How well do first-principles methods describe BaMg2V2O8 (I41/acd)?

Volume: calculated: r2SCAN+U 12.53 Å³/atom; r2SCAN 12.53 Å³/atom | lab: 12.55 Å³/atom (diffraction)